Calculated properties

Compound & Space group & Case & Theory & Result & expt. \\
\hline
ISSb & Pnma & - & LDA & calculated electronic band gap 1.32 eV & optical gap 1.95 eV (paraelectric, 300 K, optical absorption edge) \\
MgO3Sn2 & P2_1/m & +2.4% uniaxial strain along [010] & PET-OMat-S+D3(BJ) (machine-learned potential) & atomic volume 17.1 Å3/atom & - \\
AlPO4 & I-4 & - & SevenNet-0 (machine-learned potential) & relative energy E_rel (reference: P3221 structure) -9.42 meV/atom & - \\
GeMg6SiSn & Imm2 & +0.8% biaxial strain in the (010) plane & PBE & maximum first-shell bond length around germanium 2.826 Å; lattice strain Δd/d0 of the (010) planes -0.390 % & - \\
Al3GaMg2O8 & C2/m & -0.8% biaxial strain in the (100) plane & HSE06@PBE & calculated lowest direct bandgap 5.612 eV & - \\
wurtzite AlSb & - & +1% biaxial strain in the (11-20) plane & PBEsol & unit cell dimension a 4.374 Å; c lattice constant 7.232 Å; ρ_calc 4.156 g/cm3; avg. NN distance rNN 2.675 Å; shortest center-to-vertex distance in the Sb coordination polyhedron 2.675 Å; maximum first-shell bond length around antimony 2.697 Å & unstrained AlSb (F-43m): density 4.26 g/cm³ (300 K) \\
Ga2SSe & P-6m2 & -3.6% biaxial strain in the (0001) plane, other dimensions held & r2SCAN+rVV10 & calculated electronic band gap 1.75 eV & - \\
Se5Te & C2 & +3% biaxial strain in the (010) plane & PBE+D3(BJ) & atomic volume 26.5 Å3/atom & - \\
C2Si & P-3m1 & -0.5% biaxial strain in the (0001) plane & PBEsol & unit cell dimension a 2.900 Å; c lattice constant 7.434 Å; ρ_calc 3.197 g/cm3; avg. NN distance rNN 1.628 Å; shortest center-to-vertex distance in the Si coordination polyhedron 1.826 Å; maximum first-shell bond length around silicon 1.826 Å & - \\
HfNb2O8Ti & Pm & - & SevenNet-0 (machine-learned potential) & formation energy per atom -2.86 eV atom⁻¹ & - \\
rutile O2Ti & - & +0.5% biaxial strain in the (001) plane & GW (G₀W₀@PBEsol) & calculated electronic band gap 3.21 eV & unstrained O2Ti (rutile, P42/mnm): band gap 3.0 eV (direct) \\
zinc-blende GaP & - & - & PBEsol & shear modulus (VRH average) 50.29 GPa; modulus of elasticity (Hill average) 126.5 GPa; second-order elastic constant C11 133.7 GPa; second-order elastic constant C12 63.54 GPa; second-order elastic constant C44 64.01 GPa & shear modulus 55.3 GPa (isotropic average of measured elastic constants), Young's modulus 140 GPa, C11 141 GPa, C12 63 GPa (cubic, single crystal, 298 K), C44 70 GPa \\